## Zn3Cd5Hg2Se2Te8 (space group Pm)
DFT (PBEsol) results
V/N: 31 Å3/atom

## FeCoPt6Ni6 (space group Cm)
DFT (PBEsol) results
V/N: 13 Å3/atom

## Cr6SnSi (space group Pm-3)
r2SCAN+rVV10 results
V/N: 12 Å3/atom

## AgAl2In3Se8 (space group P-4)
PET-OMAD-S+D3(BJ) (machine-learned potential) results
V/N: 25 Å3/atom

## Co2Ni3 (space group C2/m)
r2SCAN meta-GGA results
V/N: 11 Å3/atom

## MgZnSiGeO6 (space group Cm)
HSE06 hybrid DFT results
V/N: 9 Å3/atom

## HfZrSi2 (space group Pmc21)
r2SCAN meta-GGA results
V/N: 17 Å3/atom

## CaMgLa4Zn6 (space group I4/mmm)
DFT (PBEsol) results
V/N: 24 Å3/atom

## Y2ScAu2 (space group P4/mbm)
r2SCAN meta-GGA results
V/N: 24 Å3/atom

## La2Cu2O5 (space group Pbam)
MACE-MPA-0 (machine-learned potential) results
V/N: 13 Å3/atom
lab value: volume 12.53 Å³/atom (diffraction)

## Co4Ni3Pt3 (space group Cmmm)
EAM (force field) results
V/N: 12 Å3/atom

## HfVS2Te2 (space group P2/m)
rev-vdW-DF2 results
V/N: 23 Å3/atom

## Ca3NiIn3Ge2 (space group P-62m)
r2SCAN+rVV10 results
V/N: 22 Å3/atom

## Ru4Co4Ni3Rh (space group Fmm2)
DFT (PBEsol) results
V/N: 12 Å3/atom

## Sr2TiPtO6 (space group I4/m)
SevenNet-0+D3(BJ) (machine-learned potential) results
V/N: 12 Å3/atom

## ZrS2I2 (space group P-1)
rVV10 results
V/N: 31 Å3/atom